Q: What does LDA give for C$_{\mathrm{N}}$ (next to 1 B) in ordered Ga$_{0.5}$Al$_{0.5}$BN$_2$ (space group P3m1, #156) (1 out of 16)?
A: The cell parameter a is 2.834 angstrom, the lattice parameter c is 9.477 angstrom, the avg. dopant–NN distance is 1.537 angstrom and the atomic volume change ΔΩ/Ω$_0$ is 0.421 %.

Q: What does PBEsol give for a (11-20) slab of CaPbS$_2$ (space group R-3m, #166) (8.1-Å-thick slab)?
A: The average nearest-neighbour interatomic distance is 2.716 angstrom, the slab thickness d between the centres of the outermost atoms is 6.029 angstrom and the separation of the closest pair of atoms is 2.688 angstrom.

Q: What does LDA give for a (111) slab of CeB$_6$ (cerium hexaboride) (space group Pm-3m, #221) (4.7-Å-thick slab) (remark: doubtful: it includes the strain energy of another functional's geometry)?
A: The surface energy γ is 2.02 J m-2.

Q: What does WC give for Zr substituting for Nb in NbNi2Al (space group Fm-3m) (1 in 8)?
A: The electronic density of states near the Fermi level (within about 0.4 eV) is 0.701 states/eV per atom.

Q: What does PBE give for ordered Ba$_{0.5}$Sr$_{0.5}$MnO$_3$ (space group P-6m2, #187) (remark: not the ground state; doubtful: it includes the strain energy of another functional's geometry)?
A: The ΔH$_{mix}$ relative to BaMnO$_3$ (P63/mmc) and SrMnO$_3$ (P63/mmc) is 10.57 meV atom⁻¹.

Task: estimate the PET-OMat-S (machine-learned potential) result for CsRb$_3$IrCuC$_4$ (space group P3m1, #156).
Answer: mean atomic volume 27.2 Å3/atom

Q: What does r2SCAN give for a (11-20) slab of ordered K$_{0.5}$Na$_{0.5}$I (space group R-3m, #166) (9.4-Å-thick slab)?
A: The calculated VBM–CBM gap is 4.18 eV.

Q: What does PBE give for Se$_{\mathrm{I}}$ in rock-salt rubidium iodide (space group Fm-3m, #225) (1 out of 16)?
A: The cell parameter a is 7.465 angstrom, the mean dopant–neighbour distance over the 6 closest atoms is 3.660 angstrom and the atomic volume change ΔΩ/Ω$_0$ is -0.805 %.

Q: What does LDA give for the (100) surface of NbS2 (space group P42/mnm) (9.0 Å film) (remark: doubtful: it includes the strain energy of another functional's geometry)?
A: The surface energy γ is 0.77 J m-2.

Task: estimate the PBEsol+SOC result for rock-salt thorium nitride (space group Fm-3m, #225).
Answer: electronic density of states near the Fermi level (within about 0.4 eV) 0.453 states/eV per atom

Q: What does PBEsol give for HfSnSe$_2$S$_2$ (space group P1, #1)?
A: The formation energy is -0.80 eV per atom.

Q: What does PBE give for a (001) slab of HgSb$_4$ (space group P2$_1$/c, #14) (19.1-Å-thick slab)?
A: The workfunction is 4.43 eV.

Q: What does PBE give for SrCaPt3O8 (space group R3m)?
A: The mean atomic volume is 14.1 Å3/atom.

Q: What does PBE+D3(BJ) give for a (11-20) slab of Na$_3$I$_2$Br (space group P-6m2, #187) (4.3-Å-thick slab)?
A: The ionization energy is 6.32 eV.

Q: What does HSE06+D3(BJ) give for a sheet of CdI2 (space group R3m) (1 layer)?
A: The calculated minimum direct band gap is 3.674 eV.
When CdI2 (P63mc) is measured, the smallest direct gap is 3.8 eV (at an unstated temperature, by optical reflectivity, on a single crystal).

Q: What does LDA give for neutral v$_{\mathrm{Fe}}$ in C16 Zr$_2$Fe (24-atom host supercell)?
A: The electronic density of states near the Fermi level (within about 0.4 eV) is 1.181 states/eV per atom.

Task: estimate the PET-OMat-S (machine-learned potential) result for an atomically thin sheet of MnPSe$_3$ (manganese selenophosphate) (space group R-3, #148) (layer number N = 1) (remark: not the ground state; doubtful: it includes the strain energy of another functional's geometry).
Answer: formation energy -0.27 eV per atom

Q: What does PBEsol give for neutral Si$_{\mathrm{C}}$ in Si$_7$C (space group P-4m2, #115) (32-atom host supercell)?
A: The electronic density of states near the Fermi level (within about 0.4 eV) is 0.088 states/eV per atom.

Q: What does r2SCAN+D3(BJ) give for BeCdSn$_2$P$_4$ (space group I-4, #82)?
A: The mean atomic volume is 22.2 Å3/atom.

Task: estimate the PBE result for the (110) surface of Ti2GaAl (space group P4/mmm) (8.0 Å film).
Answer: electronic density of states near the Fermi level (within about 0.2 eV) 1.117 states/eV per atom

Q: What does r2SCAN+D3(BJ) give for an atomically thin sheet of ordered InTe$_{0.5}$Se$_{0.5}$ (space group Cm, #8) (2L)?
A: The ionization energy is 5.55 eV.

Q: What does MACE-MPA-0 (machine-learned potential) give for ordered PdPtSi$_{0.5}$Ge$_{1.5}$ (space group Pm, #6)?
A: The bulk modulus is 137 GPa.

Task: estimate the PBEsol result for a (0001) slab of alpha-titanium (11.5-Å-thick slab).
Answer: workfunction 4.55 eV
In experiments on it, the work function is 4.45 eV ((0001) face).

Task: estimate the PBE result for HfZr$_3$CN$_3$ (space group Amm2, #38).
Answer: calculated density 8.572 g/cm^3, average nearest-neighbour interatomic distance 2.286 angstrom, cell parameter a 3.259 angstrom, lattice parameter b 9.222 angstrom, lattice parameter c 6.525 angstrom and average nearest-neighbor distance around Hf (CN = 6) 2.284 angstrom